Formula & Space group & Case & Theory & Calculated min. direct gap [eV] & experiment \\
\hline
HfSnO$_3$ & #160 & - & WC & 2.643 & - \\
Sn3SSe5 & P3m1 & - & HSE06 & 1.274 & Sn3SSe5 (alloy, P-3m1): optical gap = 1.41 eV (300 K, piezoreflectance) \\
Na$_2$Ca$_2$SbBi & #99 & - & HSE06 & 1.527 & - \\
LuO$_2$ & #12 & - & HSE06 & 5.947 & - \\
TiMgN$_2$ & #166 & +2% isotropic strain within the (0001) plane & WC & 1.397 & - \\
AcBr$_2$I & #63 & - & PBE0-1/3 & 5.291 & - \\
NaAsS$_2$ & #6 & at the lattice parameters of NaSbS$_2$ & PBEsol & 0.643 & unstrained NaAsS2 (P21/c): band gap = 2.23 eV \\
H$_3$F$_2$ & #1 & - & HSE06+D3(BJ) & 10.38 & - \\
HfSeH$_2$ & #166 & -3% isotropic strain within the (0001) plane & rev-vdW-DF2 & 0.919 & - \\
wolframite-type TaGaO$_4$ & - & - & HSE06 & 5.412 & - \\
RbI & F-43m & - & PBEsol & 3.924 & RbI (rocksalt, Fm-3m): band gap = 6.1 eV \\
TiLiNaF$_6$ & #149 & - & QSGW & 10.97 & - \\
TeSeO$_6$ & #148 & +1.2% uniaxial deformation along [0001] & evGW0@r2SCAN & 2.929 & - \\
Ga$_2$InP$_2$As & #119 & under 1.5 GPa pressure & evGW0@r2SCAN & 1.849 & - \\
Bi$_2$MgSrCs$_2$ & #115 & - & LAK & 0.715 & - \\
GeSc$_2$Se$_4$ & #160 & - & HSE06 & 1.366 & - \\